Calculated properties

ordered Hf₂.₅Ti₀.₅Si₂ (space group P4/m) was studied in LDA, where its electronic density of states near the Fermi level (within about 0.4 eV) equals 0.737 states/eV per atom.

Within r²SCAN, a (001)-oriented surface of LaVO₄ (lanthanum vanadate) (space group I4₁/a) (14.8 Å thick film) is found to have a calculated band gap of 3.36 eV. As measured, bulk LaVO4 (monoclinic monazite, P21/c) has a band gap of 3.4 eV (powder, 300 K, diffuse reflectance).

Within GGA-PBEsol, BaPt₂In (space group P6₃/mmc) (remark: without LO-TO splitting) is found to have a highest-frequency Γ mode without LO–TO splitting of 189 cm-1.

A (100)-oriented surface of Au₂CuSn₃ (space group C2/m) (13.0 Å thick film) was studied in HSE06 (remark: doubtful: it includes the strain energy of another functional's geometry), where its surface formation energy equals 0.82 J m-2.

Within HISS, SrAg₂Al₂ (space group P4/nmm) is found to have an electronic density of states near the Fermi level (within about 0.4 eV) of 0.435 states/eV per atom.

Within HSE06, a (110)-oriented surface of HfMnIr₂ (space group Fm3̄m) (8.9 Å thick film) is found to have a vacuum work function of 4.40 eV.

Within r2SCAN+D3(BJ)-ATM, the neutral F self-interstitial (Fᵢ) in NaBiF₆ (sodium hexafluorobismuthate) (space group R3̄) (32-atom supercell, referenced to the pure elements) (remark: doubtful: it includes the strain energy of another functional's geometry) is found to have a defect formation energy of 0.83 eV.

Within r²SCAN, a (100)-oriented surface of CdVO₃ (space group Pnma) (14.3 Å thick film) is found to have an E_vac − E_CBM of 3.50 eV.

Within GGA-PBEsol, BaVS₃ (barium vanadium sulfide) (space group C222₁) is found to have a total magnetic moment per atom of 0.09 μB/atom.

A (110)-oriented surface of RuIrO₄ (space group I4₁md) (6.7 Å thick film) was studied in r²SCAN, where its vacuum work function equals 5.89 eV.

The (10-10) surface of Sc4PtNi2Au (space group R-3m) (6.6 Å film) was studied in r2SCAN+rVV10 (remark: doubtful: it includes the strain energy of another functional's geometry), where its surface formation energy equals 1.71 J m-2.

A (112̄0)-oriented surface of Mg₂CdZn₂Se₅ (space group R3m) (8.2 Å thick film) was studied in GGA-PBEsol, where its E_vac − E_CBM equals 3.88 eV.

Within optPBE-vdW, a neutral F vacancy (VF) (site 1 of 3) in ScMnF₅ (space group C2/c) (supercell size: 28 atoms) is found to have a calculated widest band gap in the vicinity of the Fermi level of 1.320 eV and a calculated gap between the highest occupied and lowest unoccupied levels of 1.320 eV.

The (10-11) surface of TaCo6Ge6 (space group P6/mmm) (11.2 Å film) was studied in GGA-PBEsol, where its vacuum work function equals 4.91 eV.

Within HSE06, CaAl₂O₄ (monocalcium aluminate) (space group P2₁/m) is found to have an a of 5.548 Å, a b-axis length of 3.767 Å, a lattice constant c of 7.044 Å and a lattice parameter β (conventional cell) of 101.4 deg. Measurements on it find a = 5.556, b = 3.763, c = 7.056 Å (on the paper's own axes).

A Ta substitutional on Nb (TaNb) in a sheet of NbAsSe₅ (substituted fraction x = 1/4) was studied in r2SCAN+rVV10, where its electronic density of states near the Fermi level (within about 0.4 eV) equals 0.328 states/eV per atom.